Calculated properties

Calculations on GaBAs₂ (R3m) (+1% (101̄0) biaxial strain) with PET-OMat-S (machine-learned potential) yield a strain energy of 2.108 meV per atom and a half-trace of the in-plane stress tensor (compression negative) of 1.811 GPa.

Experiment gives unstrained RuSi (P213) a band gap of 0.26 eV (electrical transport). Calculations on FeSi-type RuSi (P213) (-1% uniaxial strain along [110]) with TPSSh yield a computed VBM–CBM gap of 0.58 eV.

With rev-vdW-DF2, we obtain for LuOI (P4/nmm) (remark: without LO-TO splitting) a maximum zone-center phonon frequency (no LO-TO splitting) of 535 cm^-1.

With PBEsol, we obtain for ordered Sc₀.₂₅Ga₀.₂₅Al₀.₅N (Pm) (remark: without LO-TO splitting) a maximum zone-center phonon frequency (no LO-TO splitting) of 752 cm^-1.

In experiments on SiO2 (P42/mnm), the optical gap is 8.75 eV (single crystal, 290 K, optical absorption threshold). Calculations on silica (P2₁) with WC yield a computed Eg (direct) of 5.714 eV.

Calculations on Fr₂Ga₂Sb₂O (C2/m) with PBEsol yield a min. optical phonon freq. at Γ (imag. as negative) of 37.72 cm^-1.

With PBEsol, we obtain for NaGaAs (C2/m) (1.5 GPa) a min. optical phonon freq. at Γ (imag. as negative) of 78.43 cm^-1.

With LDA, we obtain for Pt₆Zn₂N (P4/mmm) a density of states within about 0.2 eV of the Fermi energy of 0.516 states/eV per atom.

In experiments on PbZrO3 (Pbam) at ambient pressure, the volume is 14.27 Å³/atom (100 K, diffraction). Calculations on lead zirconate (P2₁/m) (4 GPa) with r2SCAN yield an atomic volume of 13.5 Å3/atom.

Calculations on V₄Ni (C2/m) (lattice parameters set to V₄Rh values) with r2SCAN yield a density of states within about 0.2 eV of the Fermi energy of 1.342 states/eV per atom.

With HSEsol, we obtain for Ca₂AgGa (P4/mmm) an atomic volume of 24.4 Å3/atom.

Calculations on Al₄NP₃ (Amm2) with SCAN+rVV10 (remark: doubtful: the gap is so narrow that the bands may be crossed or inverted) yield a computed Eg (direct) of 0.068 eV.

With AM05+SOC, we obtain for ordered NaIn₀.₅Ga₀.₅Se₂ (I4̄) (remark: doubtful: it includes the strain energy of another functional's geometry) a heat of formation of -0.81 eV/atom.

With SCAN+rVV10, we obtain for lithium azide (R3̄m) a computed VBM–CBM gap of 3.94 eV.

Calculations on Ir₂ZnGe (Fm3̄m) with PBEsol yield a min. optical phonon freq. at Γ (imag. as negative) of 140.6 cm^-1 and an electronic MFP λe (T = 300 K) of 15.79 nm.

Calculations on La₂FeZnO₆ (R3̄) with PBEsol yield an atomic volume of 11.4 Å3/atom.